Simulation summary

PBEsol predicts that tetragonal BaMg4Cd4 in I4/mmm, #139 has a volume of 24.8 Å³ per atom. r2SCAN predicts that cubic LiTiPd2 in Fm-3m, #225 has a volume of 14.4 Å³ per atom. r2SCAN gives trigonal RbBaLuF6 in P312, #149 a volume of 20.6 Å³ per atom. r2SCAN predicts that rhombohedral Ti3WRe in R3m, #160 has a volume of 15.9 Å³ per atom. r2SCAN gives rhombohedral ScHCl in R-3m, #166 a volume of 16.0 Å³ per atom. r2SCAN+rVV10 gives orthorhombic CsCuMg2Te3 in Ama2, #40 a volume of 33.2 Å³ per atom. r2SCAN+rVV10 gives hexagonal PrPtAs in P63/mmc, #194 a volume of 21.8 Å³ per atom. r2SCAN gives Cu2BeSiSe4 in I-42m a volume of 19.7 Å³ per atom. r2SCAN gives FrHg2 in Imma a volume of 40.4 Å³ per atom. r2SCAN predicts that cubic tin dioxide in Pa-3, #205 has a volume of 11.1 Å³ per atom. When SnO2 (P42/mnm) is measured, the volume is 11.91 Å³/atom (diffraction). r2SCAN+rVV10 predicts that PdTe3Se2 in P-3m1 has a volume of 25.7 Å³ per atom. r2SCAN+rVV10 predicts that monoclinic Na4BaTe2 in Pm, #6 has a volume of 37.2 Å³ per atom. r2SCAN+rVV10 gives monoclinic VO2F·H2O in Cm, #8 a volume of 10.1 Å³ per atom. r2SCAN gives tetragonal Ir4SnB2 in I4/mcm, #140 a volume of 14.2 Å³ per atom. r2SCAN gives tetragonal ordered Zr0.5Ti1.5Sb in P4/mmm, #123 a volume of 19.9 Å³ per atom. r2SCAN predicts that LuReSi in Pnma has a volume of 17.0 Å³ per atom. r2SCAN+rVV10 gives KV3Sb5 in P6/mmm a volume of 25.8 Å³ per atom. r2SCAN predicts that tetragonal Rb2BaBiH in P4/mmm, #123 has a volume of 35.2 Å³ per atom. r2SCAN predicts that orthorhombic YPt in Cmcm, #63 has a volume of 22.1 Å³ per atom. r2SCAN gives Ca2AlSi3H2 in P-4m2 a volume of 16.6 Å³ per atom. PBE gives tetragonal LiY2Si2 in P4/mbm, #127 a volume of 21.4 Å³ per atom. r2SCAN+rVV10 gives rhombohedral NaSr4TlN2 in R-3m, #166 a volume of 29.2 Å³ per atom. r2SCAN+rVV10 predicts that Sr5Ag6Te2 in R-3m has a volume of 29.5 Å³ per atom. r2SCAN gives cubic dicalcium silicide a volume of 30.6 Å³ per atom. r2SCAN gives tetragonal Pd2AgAu in I4/mmm, #139 a volume of 16.1 Å³ per atom. r2SCAN predicts that cubic perovskite SrTaO3 in Pm-3m has a volume of 13.1 Å³ per atom. PBEsol gives BaZnSb2 in P21/m a volume of 29.0 Å³ per atom. r2SCAN predicts that cubic Mg2PdSi in F-43m, #216 has a volume of 15.8 Å³ per atom. r2SCAN gives tetragonal Li2RhP2 in P4/mbm, #127 a volume of 14.2 Å³ per atom. r2SCAN+rVV10 gives beta-copper(I) iodide in P-3m1, #164 a volume of 26.2 Å³ per atom. Experiment gives CuI (F-43m) a volume of 29.08 Å³/atom (diffraction). r2SCAN predicts that tetragonal Mn2FeNi2 in I4/mmm, #139 has a volume of 12.3 Å³ per atom. r2SCAN+rVV10 predicts that BSeBr in Pm has a volume of 26.3 Å³ per atom.